Computed values

Be12V (I4/mmm), +1% biaxial strain in the (001) plane | PET-OMat-S (machine-learned potential) | energy difference ΔE with respect to the unstrained lattice: 1.668 meV/atom | mean in-plane stress σ<sub>∥</sub> (positive = tensile): 3.181 GPa
ordered LiTa<sub>0.5</sub>Nb<sub>0.5</sub>O<sub>3</sub> (R3), applied [11-20]–[0001] shear of +3.38% | MACE-MPA-0 (machine-learned potential) | energy difference ΔE with respect to the unstrained lattice: 2.542 meV/atom | tangential stress: 2.218 GPa
calcite-type VBO3 (R-3c), spins alternating (0001) planes | r²SCAN | total magnetic moment per atom: 0.00 μ_B/atom [experiment: VBO3 (R-3c): net moment 0.362 μB/atom (from static magnetisation)]
Fe<sub>2</sub>InP (P2<sub>1</sub>), (100) in-plane biaxial strain of -2.4%, no out-of-plane cell relaxation | PBEsol | density of electronic states g(E) within roughly 0.2 eV on either side of the Fermi level: 0.677 states/eV per atom | spin polarization around the Fermi energy: -66.01 % | maximum local spin moment: 1.345 μ_B | mean in-plane stress σ<sub>∥</sub> (positive = tensile): -7.657 GPa
Cu<sub>2</sub>CdSnO<sub>4</sub> (C2/m), (001) in-plane biaxial strain of +1.5%, no out-of-plane cell relaxation | PBE | energy difference ΔE with respect to the unstrained lattice: 5.121 meV/atom | mean in-plane stress σ<sub>∥</sub> (positive = tensile): 4.232 GPa
TaVRe<sub>2</sub> (P2/m) | PET-MAD-S 1.6 (machine-learned potential) (remark: without LO-TO splitting) | highest optical phonon frequency at Γ: 251 1/cm
SmLa (Pm-3m) | SevenNet-0 (machine-learned potential) | ΔH<sub>f</sub>: 0.05 eV atom⁻¹
ordered ZnS<sub>0.25</sub>Se<sub>0.5</sub>Te<sub>0.25</sub> (Ama2) | HSE06@PBE | computed VBM–CBM gap: 2.00 eV
ordered Sn<sub>0.5</sub>Si<sub>0.5</sub>C (P3m1) | PBEsol | volume: 13.9 A^3/atom
HfZrTiN<sub>3</sub> (Imm2) | PBEsol | density of electronic states g(E) within roughly 0.2 eV on either side of the Fermi level: 0.383 states/eV per atom
ordered Ge<sub>0.5</sub>Si<sub>0.5</sub>O<sub>2</sub> (P2<sub>1</sub>), +1% isotropic strain within the (001) plane | PBEsol | direction-averaged hole mass m<sub>h</sub> (harmonic mean): 2.426 m0
HfTiAs₂Br₂, sheet, in-plane strain: +4%, biaxial | PBE | computed VBM–CBM gap: 1.50 eV
HfGeSi<sub>2</sub>O<sub>8</sub> (Imm2), under an applied pressure of 10 GPa | PBEsol | computed VBM–CBM gap: 2.97 eV
ScGaAl2N4 (P4mm), -2% uniaxial strain along [100] | PBE (remark: doubtful) | ε<sub>s</sub>: 44.2
HfTiV2O8 (Cmm2), -1% biaxial strain in the (010) plane | r²SCAN | volume: 10.4 A^3/atom
PbTiO<sub>3</sub> (lead titanate) (Pm-3m), keeping the PbZrO<sub>3</sub> lattice | HSEsol | computed smallest direct gap: 2.821 eV
Sn4S5Se3 (Cm), -0.5% biaxial strain in the (001) plane | PBEsol | energy difference ΔE with respect to the unstrained lattice: 0.387 meV/atom | mean in-plane stress σ<sub>∥</sub> (positive = tensile): -0.462 GPa
ReWS<sub>3</sub>Se (P3m1) | TPSS (remark: doubtful: it includes the strain energy of another functional's geometry) | ΔH<sub>f</sub>: -0.46 eV atom⁻¹
Ru (ruthenium), under an applied pressure of 4 GPa | WC | density of electronic states g(E) within roughly 0.2 eV on either side of the Fermi level: 0.797 states/eV per atom
Y<sub>3</sub>Si<sub>6</sub>N<sub>11</sub> (P4bm) | PBE | volume: 12.1 A^3/atom
TiGeO4 (Cmmm), -1.6% biaxial strain in the (001) plane | PBE | energy difference ΔE with respect to the unstrained lattice: 6.251 meV/atom | mean in-plane stress σ<sub>∥</sub> (positive = tensile): -5.914 GPa
TaSbO5 (P1), P1 order with 33% unlike pairs | PBE0 | computed VBM–CBM gap: 4.48 eV
ordered Hf<sub>1.5</sub>Ti<sub>1.5</sub>C<sub>2</sub> (P3m1), under an applied pressure of 8 GPa | WC | density of electronic states g(E) within roughly 0.2 eV on either side of the Fermi level: 0.413 states/eV per atom
ordered Ba<sub>0.5</sub>Sr<sub>0.5</sub>ZrO<sub>3</sub> (Amm2), -2.4% axial strain in the [001] direction | AM05 | average electron effective mass: 0.47 m0